Computed values

At the rSCAN level, L21 Cu2NiSn shows a mean density of states in a window of roughly ±0.2 eV centred on EF of 0.399 states/eV per atom and an average vF of 8.001 10⁵ m/s. According to DFT (PBEsol), tetragonal O7 Sn1 Sr3 Ti1 in I4mm has an electron effective mass m* of 0.64 m_0. According to AM05, orthorhombic Hf1 Nb1 Se8 Zr2 in Pmm2 (remark: doubtful: it includes the strain energy of another functional's geometry) has an E_f of -0.87 eV per atom. According to DFT (PBE), an atomically thin sheet of S1 Se3 Sn1 Zr1 (+3.6% uniaxial strain along the shortest lattice vector, other dimensions fixed) (remark: doubtful) has an E_vac − EF of 6.13 eV. At the SevenNet-l3i5 (machine-learned potential) level, tetragonal Nb4 Ni3 P8 in P-4m2 (remark: without LO-TO splitting) shows a maximum zone-center phonon frequency (no LO-TO splitting) of 432 1/cm. At the DFT-LDA level, trigonal Mo1 Re1 S2 Se2 in P3m1 shows an E_f of -0.61 eV per atom. According to DFT (PBE), cubic ordered Al0.75In0.25As in P-43m (ε_[110] = +1%, uniaxial) has a strain energy per atom of 0.698 meV per atom and an applied uniaxial stress (σ > 0 for tension) of 0.911 GPa. At the r2SCAN+rVV10 level, In3GaSe3S in P3m1 (at 8 GPa) (remark: without LO-TO splitting) shows a maximum zone-center phonon frequency (no LO-TO splitting) of 318 1/cm. According to DFT (PBEsol), monoclinic Cu2 Na2 O6 W1 in C2/m (remark: doubtful) has an electron effective mass m* of 5.34 m_0. At the r2SCAN meta-GGA level, cubic Al1 O3 Y1 in Pm-3m (constrained to the LaAlO3 lattice) (remark: without LO-TO splitting) shows a maximum zone-center phonon frequency (no LO-TO splitting) of 674 1/cm. At the PBEsol+D3 level, cubic perovskite CsCdBr3 in Pm-3m shows a cell volume per atom of 32.4 Å³/atom. As measured, it has a volume of 30.28 Å³/atom (diffraction). At the AM05 level, tetragonal Al2 Co1 in I4/mmm shows a cell volume per atom of 14.6 Å³/atom. According to non-SCC DFTB (tight binding), 3C-SiC in F-43m (remark: doubtful: it includes the strain energy of another functional's geometry) has an energy relative to the Pmm2 phase of -1001 meV per atom. At the DFT (PBEsol) level, monoclinic ordered Si0.375Ge0.625 in Pm ((010) biaxial strain, ε = -1%) shows a strain energy per atom of 2.493 meV per atom and an avg. in-plane stress (+ = tension) of -1.821 GPa. According to DFT (PBE), InSi2VO8 in I-4m2 has an electron effective mass m* of 2.17 m_0. According to HSE06 hybrid DFT, rhombohedral BiFeO3 in R3c (+0.75% biaxial strain in the (0001) plane) has a computed VBM–CBM gap of 3.28 eV. At the DFT (PBE) level, hexagonal Mo1 Pb2 in P6_222 shows a bulk modulus B of 88 GPa. At the DFT (PBE) level, tetragonal O4 Ti1 V1 in I-4m2 shows a total magnetic moment per atom of 0.16 μ_B/atom. According to PET-OMAD-S (machine-learned potential), 6H-Ba4Ta2O9 in P6_3/m (under biaxial strain of +2.4% in the (0001) plane, other dimensions fixed) has a strain energy per atom of 12.04 meV per atom and an avg. in-plane stress (+ = tension) of 4.377 GPa. According to DFT (PBEsol), Cs2AgBiBr6 double perovskite (-2.25% uniaxial deformation along [111], cell otherwise fixed) has a static dielectric constant of 14.2. At the DFT (PBE) level, orthorhombic Nb1 Si4 Ti1 in F222 shows an E_f of -0.56 eV per atom. According to MACE-MPA-0 (machine-learned potential), monoclinic Hf2 N6 V1 Zr3 in C2 has a cell volume per atom of 11.6 Å³/atom. According to DFT (PBEsol), orthorhombic Ca1 I1 P1 Sr1 in Pmm2 (at p = 3 GPa) has a cell volume per atom of 37.1 Å³/atom. At the RPBE level, a sheet of CrSiTe3 shows an electron affinity (EA) of 4.31 eV.